DFT results

tetragonal PbHgTe<sub>2</sub> (space group P-4m2)
functional: r²SCAN
remark: doubtful: it includes the strain energy of another functional's geometry
formation energy: -0.19 eV/atom

cubic K<sub>2</sub>NaMoF<sub>6</sub> (space group Fm-3m)
functional: rSCAN
largest spin moment on one atom: 2.568 μB

tetragonal CoCu<sub>2</sub>Ti (space group P4mm)
functional: EAM (force field)
remark: doubtful: it relaxed to a cell whose proportions differ from the given one's by over 8%; without LO-TO splitting
highest zone-center phonon: 262 cm-1

orthorhombic Al<sub>2</sub>NP (space group Pmc2<sub>1</sub>)
functional: PBEsol0
calculated smallest direct gap: 2.172 eV

trigonal ordered Mg<sub>0.75</sub>Zn<sub>0.25</sub>S<sub>0.5</sub>Se<sub>0.5</sub> (space group P3m1), with the lattice vectors of Cd<sub>3</sub>ZnS<sub>2</sub>Se<sub>2</sub>
functional: HSE
calculated smallest direct gap: 2.934 eV

trigonal BaMg<sub>2</sub>P<sub>2</sub> (space group P-3m1)
functional: GW (G0W0@LDA)
calculated smallest direct gap: 2.576 eV

LiInW2O8 (space group C2/c), +4.5% shear strain between [100] and [010]
functional: revPBE
calculated band gap: 3.15 eV

NbWReS<sub>6</sub>, two-dimensional (2D) nanosheet, under an in-plane biaxial strain of +3.6%
functional: LDA
ionization potential: 5.76 eV

rhombohedral ordered AlP<sub>0.5</sub>As<sub>0.5</sub> (space group R3m), ε = +3% along [0001], all other strain components zero
functional: GW (G0W0@PBE)
calculated band gap: 1.97 eV

cinnabar-type HgTe
functional: PET-OMat-S (machine-learned potential)
shear modulus (Hill average): 8.29 GPa
Young's modulus (Hill average): 20.07 GPa
elastic constant C11: 20.46 GPa
elastic constant C12: 2.24 GPa
elastic constant C13: 8.48 GPa
elastic constant C33: 29.19 GPa
measured: HgTe (F-43m): shear modulus 14.7 GPa, Young's modulus 39.4 GPa (290 K, Hill average from single-crystal stiffnesses)

trigonal ordered Sc<sub>0.5</sub>Al<sub>0.25</sub>Ga<sub>0.25</sub>N (space group P3m1), uniaxially strained by -2.4% along [1-100]
functional: GGA-PBEsol
calculated band gap: 2.29 eV

zinc-blende CdSe (space group F-43m)
functional: GW (G0W0@PBE)
calculated band gap: 1.11 eV
measured: band gap 1.7 eV (zincblende, 300 K)

Sr2V3O9 (space group Cc)
functional: PBE+U
volume: 13.8 Å³/atom

orthorhombic MgZnSnO<sub>4</sub> (space group Imma), +3% biaxial strain in (001), no Poisson relaxation
functional: GGA-PBEsol
energy relative to the unstrained cell: 19.37 meV/atom
mean in-plane stress, positive in tension: 8.607 GPa

rhombohedral ordered Sn<sub>0.4</sub>Ge<sub>0.6</sub> (space group R-3m), (0001) plane strained biaxially by -0.8%
functional: GFN1-xTB (tight binding)
energy relative to the unstrained cell: 1.128 meV/atom
mean in-plane stress, positive in tension: -0.765 GPa

cubic Nd<sub>2</sub>V<sub>2</sub>O<sub>7</sub> (space group Fd-3m), (001) plane strained biaxially by -1.5%
functional: GGA-PBEsol
remark: doubtful
spin polarisation near the Fermi level: 98.45 %

monoclinic PbTeO<sub>3</sub> (space group P2<sub>1</sub>/m), uniaxially strained by +2% along [010]
functional: SevenNet-0 (machine-learned potential)
energy relative to the unstrained cell: 1.233 meV/atom
uniaxial stress, positive in tension: 1.109 GPa

tetragonal PbTiO3 (space group P4mm)
functional: GGA-PBE
hole mass (harmonic mean over directions): 0.596 m_e

Sn<sub>2</sub>GeSe<sub>6</sub>, two-dimensional (2D) nanosheet, under an in-plane biaxial strain of +1.5%
functional: PET-OMat-S (machine-learned potential)
lowest optical phonon at the zone centre (negative if imaginary): 51.47 cm⁻¹

TeSe5 (space group P1)
functional: revPBE+D3(BJ)
calculated smallest direct gap: 0.312 eV

monoclinic ordered Ta<sub>0.2</sub>Nb<sub>0.8</sub>C (space group C2/m), uniaxially strained by +3% along [010]
functional: GGA-PBEsol
longest distance from C to its first shell of neighbours: 2.253 Å
mean transverse strain: -0.731 %

cubic ZrO<sub>2</sub> (space group Fm-3m), with the lattice vectors of CeO<sub>2</sub>
functional: SevenNet-0 (machine-learned potential)
remark: without LO-TO splitting
highest zone-center phonon: 435 cm-1
measured: unstrained ZrO2 (monoclinic, P21/c): highest zone-centre phonon 753 cm⁻¹ (powder, Raman spectroscopy)

stishovite (SiO<sub>2</sub>)
functional: AM05
hole mass (harmonic mean over directions): 1.242 m_e

tetragonal BaSc<sub>2</sub>ZrO<sub>6</sub> (space group P4/mmm)
functional: rigid-ion Morse (force field)
volume: 13.2 Å³/atom

tetragonal ordered InP<sub>0.5</sub>As<sub>0.5</sub> (space group P-4m2), under 4 GPa
functional: GGA-PBE
volume: 26.2 Å³/atom

w-BN (space group P63mc), -3% uniaxial strain along [0001]
functional: LDA
volume: 5.6 Å³/atom
measured: unstrained BN (F-43m): volume 5.91 Å³/atom (diffraction)

GaBNP (space group P3m1)
functional: rev-vdW-DF2
formation energy: -0.36 eV/atom

tetragonal LaAgAl<sub>3</sub> (space group I4mm)
functional: GGA-PBE
density: 5.110 g/cm³
mean distance to the nearest neighbour: 2.715 Å
lattice constant a: 4.373 Å
lattice constant c: 11.14 Å
mean distance from the Ag site to its 5 nearest neighbours: 2.594 Å

MoRu3 (space group P-6m2), -1.5% uniaxial strain along [11-20]
functional: GGA-PBE
lattice constant c: 8.761 Å
density: 11.72 g/cm³
mean distance to the nearest neighbour: 2.669 Å
shortest distance from Mo to its first shell of neighbours: 2.702 Å
longest distance from Mo to its first shell of neighbours: 2.745 Å
mean transverse strain: 0.433 %

trigonal Mn<sub>2</sub>Ni<sub>2</sub>Ir<sub>2</sub>O<sub>9</sub> (space group P-3c1)
functional: r²SCAN
largest spin moment on one atom: 3.960 μB

VW4Ge3Si7 (space group Cm), -1.2% biaxial strain in the (100) plane
functional: GGA-PBEsol
lattice constant a: 19.94 Å
lattice constant b: 4.498 Å
lattice constant c: 4.509 Å
density: 9.921 g/cm³
mean distance to the nearest neighbour: 2.569 Å
shortest distance from W to its first shell of neighbours: 2.584 Å

Cs3Bi (space group Fm-3m)
functional: GW (G0W0@PBEsol)
calculated smallest direct gap: 1.133 eV